Computed values

| crystal | space group | functional | volume [A^3/atom] | measured |
|---|---|---|---|---|
| Sr$_{2}$VN$_{3}$ | C2/c | DFT-r2SCAN | 16.1 | - |
| Li$_{2}$CdSnS$_{4}$ | Pmn2$_{1}$ | DFT-r2SCAN | 22.8 | volume 22.48 Å³/atom (296 K, diffraction) |
| BaPdAs | P$\bar{6}$m2 | r2SCAN+rVV10 | 25.8 | - |
| Ba$_{2}$InO$_{3}$Br | P4/nmm | DFT-r2SCAN | 20.2 | - |